Simulation summary

r2SCAN+rVV10 run on Ba4NiPt (P2/m) finished: density of states within about 0.4 eV of the Fermi level = 0.629 states/eV per atom, energy of mixing from Ba2Pt and Ba2Ni in the R-3m structure = 3.637 meV/atom
HSE06 run on KLaSn2O6 (C2/m) finished: elastic Debye temperature = 347.8 K
HISS+SOC run on SrAgNiZn (R3m) finished: computed band gap = 0.00 eV
rVV10 run on ZrSn2Se4Te2 (P3m1, #156), +0.75% (0001) biaxial strain (remark: without LO-TO splitting) finished: top optical phonon = 218 cm⁻¹
vdW-DF2 run on YTiPtPd (F-43m, #216), same cell size and shape as YScPtPd finished: density of states within about 0.2 eV of the Fermi level = 1.430 states/eV per atom, mean Fermi velocity = 2.469 10⁵ m/s
r²SCAN run on MgTa2O6 (P42/mnm), +1.5% biaxial strain in the (001) plane (remark: without LO-TO splitting) finished: top optical phonon = 869 cm⁻¹
PET-MAD-S 1.6 (machine-learned potential) run on MgSc3Pt2 (P4/mmm, #123) finished: energy of formation = -0.92 eV per atom
r²SCAN run on Ge2C3 (C2/m, #12) finished: volume = 10.8 Å³ per atom
r²SCAN run on InGa2AlN2As2 (Pm, #6) finished: volume = 17.3 Å³ per atom
HSE06 run on Sr2Cr3As2O2 (I-4m2) finished: density of states within about 0.2 eV of the Fermi level = 0.258 states/eV per atom, spin polarisation near the Fermi level = 25.90 %, largest spin moment on one atom = 3.669 μB [experimental value: Sr2Cr3As2O2 (I4/mmm): ordered moment = 2.19 μB (for Cr, 4 K, neutron powder diffraction)]
r²SCAN run on V4CN3 (Pmm2), on the lattice of Ta4CN3 finished: density of states within about 0.2 eV of the Fermi level = 0.769 states/eV per atom
r²SCAN run on PdAl2 (Fm-3m, #225) finished: volume = 17.1 Å³ per atom
PBEsol run on WVC2 (P31m, #157) (remark: without LO-TO splitting) finished: top optical phonon = 785 cm⁻¹
GFN1-xTB (tight binding) run on ordered In0.8Al0.2N (R3m, #160) (remark: without LO-TO splitting) finished: top optical phonon = 507 cm⁻¹
MN12-SX run on GaAl2N3 (Immm, #71) finished: computed smallest direct gap = 4.668 eV [experimental value: GaAl2N3 (alloy, P63mc): band gap = 4.87 eV (film, optical transmittance and reflectance)]
LDA run on As4Se7 (P-1) (remark: doubtful: it includes the strain energy of another functional's geometry) finished: energy of formation = 0.08 eV per atom
PBEsol run on NiSi2P3 (Imm2, #44) finished: density of states within about 0.2 eV of the Fermi level = 0.230 states/eV per atom
rVV10 run on In2Ga2SSe3 (Pm, #6), -1% (001) biaxial strain finished: energy relative to the unstrained cell = 1.448 meV/atom, mean in-plane stress, positive in tension = -0.865 GPa
r²SCAN run on V2Os (P-3m1, #164) finished: density = 12.12 g/cm³, mean distance to the nearest neighbour = 2.560 Å, lattice constant a = 4.226 Å, lattice constant c = 5.178 Å, mean distance from the V site to its 8 nearest neighbours = 2.586 Å
PET-MAD-S 1.6+D3(BJ) (machine-learned potential) run on FrAuS (Cmcm, #63) (remark: doubtful: it relaxed to a cell whose proportions differ from the given one's by over 8%) finished: energy of formation = -0.82 eV per atom
PBEsol run on MnCuAl (P4/nmm, #129) finished: elastic constant C33 = 194.9 GPa, elastic constant C44 = 148.3 GPa, Poisson's ratio (Hill average) = 0.286, longitudinal speed of sound in a polycrystal = 6.562 km/s, transverse speed of sound in a polycrystal = 3.591 km/s, elastic Debye temperature = 525.6 K
PBEsol run on Sr4Ag3AuBi4 (Cm) finished: energy of formation = -0.66 eV per atom
PBEsol run on silver zinc phosphate (I-4, #82), -0.8% (001) biaxial strain finished: energy relative to the unstrained cell = 0.347 meV/atom, mean in-plane stress, positive in tension = -0.405 GPa
LDA run on ZrIrRhIn (I-4m2, #119) finished: density of states within about 0.2 eV of the Fermi level = 0.268 states/eV per atom, mean Fermi velocity = 7.228 10⁵ m/s